Tl₄PbU₃O₁₂ [Im3̄m], N_O; r2SCAN, against HSE06's band edges; position of the defect's donor level below E_CBM 1.97 eV; dopant acceptor level above the VBM 1.24 eV; energy separation between the deepest defect level and the nearest band edge 1.24 eV
ordered Hf₀.₅Ti₀.₅O₂ [P1̄]; HSE06; calculated band gap Eg 4.92 eV; vs measured: Hf0.5Ti0.5O2 (orthorhombic, Pbcn): optical gap = 3.42 eV (film, annealed, indirect allowed transition, XPS Hf:Ti 0.38:0.62, optical absorption)
Sc₈N₇ [Fm3̄m]; r2SCAN; V/N 12.2 Å^3/atom
ordered Hf₀.₂₅Ti₀.₇₅N [Cmmm]; r2SCAN; elongation ratio of the Wulff shape 1.02; equilibrium morphology flatness 1; area-weighted mean surface energy from the Wulff construction 1.51 J/m2; formation energy ΔEf for a 5 nm crystallite -1.765 eV/atom; Wulff crystal sphericity 0.81
MgBeSi₂C₃ [P6₃/mmc], Hᵢ; the study of a defect (r2SCAN, against HSE06's band edges); defect formation enthalpy at mid-gap EF under the growth conditions most favourable to the defect 1.75 eV
(0001)-oriented Zr₃Pt₂C₂ surface [R3̄m], sites: 2; RPA, on RPBE's structures; RPA adsorption energy of CO -0.48 eV
GaAl2N3 [I-4m2], (100) surface; r2SCAN; ionization potential (IP) 5.74 eV
HfTiSb [I4/mmm], (116) surface; r2SCAN; surface energy 1.54 J/m2
Co3Zn2Ga3 [C2/m]; r2SCAN+rVV10; density 8.82 g/cm3; decomposition energy ΔEd (compound minus competing phases) 116 meV/atom; cohesive energy Ec 3.48 eV/atom; DOS at EF 0.37 per eV per atom
La₈AuGaAl₆O₂₄ [P1̄]; r2SCANh; E_f -3.29 eV/atom
ordered In₀.₅Ga₀.₅As [F4̄3m]; HSE06; E_f -0.37 eV/atom
Mn3Nb7O14 [Cmcm], neutral O vacancy; r2SCAN; net magnetic moment of the vacancy supercell relative to the pristine supercell 0.01 Bohr magnetons
BaP10 [Cmc21], (010) surface; r2SCAN; surface energy 0.29 J/m2
Mg4CdS5 [I-4]; HSE06; calculated Eg (direct) 4.01 eV
(114)-oriented PdAu₆In surface [I4/mmm]; r2SCAN; surface energy 0.91 J/m2
La₂AsO₂ [P3̄m1]; r2SCAN; E_f -2.87 eV/atom
(001)-oriented NiSi₃ surface [P2₁/m], spin-restricted; r2SCAN+rVV10; work function 4.61 eV
Sr₆Fe₄O₁₃ [Cmmm], Oᵢ; r2SCAN+U; partial atomic volume of a single added O atom -4.4 Å3
Ti₆PtCd [Pm3̄]; r2SCAN; max. atomic moment 0.32 Bohr magnetons; magnetisation μ0M 0.00 T; Fermi-level spin polarization magnitude 0.00 %; energetic preference for ferromagnetism over the lowest-lying alternative ordering -5 meV per magnetic atom
YGaTe [P4/nmm]; r2SCAN+rVV10; max. atomic moment 0.17 Bohr magnetons; magnetisation μ0M 0.00 T; Fermi-level spin polarization magnitude 0.00 %; energetic preference for ferromagnetism over the lowest-lying alternative ordering -27 meV per magnetic atom
ε-FeSi [P213], no spin; r2SCAN; calculated band gap Eg 0.33 eV; vs measured: FeSi (P213): band gap = 0.06 eV (electrical transport)
BaTi₃O₇ [C2/c], Hᵢ; derived from HSE06, and from the study of a defect (r2SCAN, against HSE06's band edges, with one trapped carrier's self-interaction removed), and from the study of a defect (r2SCAN, against HSE06's band edges); defect formation energy of hydrogen in the +1 charge state at the hydrogen donor transition level 1.26 eV
Ni₂GeO₄ [Imma]; r2SCAN+U; elongation ratio of the Wulff shape 1.07; area fraction of the dominant facet family in the Wulff shape 40 %; area-weighted mean surface energy from the Wulff construction 1.67 J/m2; formation energy ΔEf for a 5 nm crystallite -1.434 eV/atom; Wulff crystal sphericity 0.94
Nb7S2 [I4/mmm]; r2SCAN+D4; elastic shear modulus 35 GPa; E 96 GPa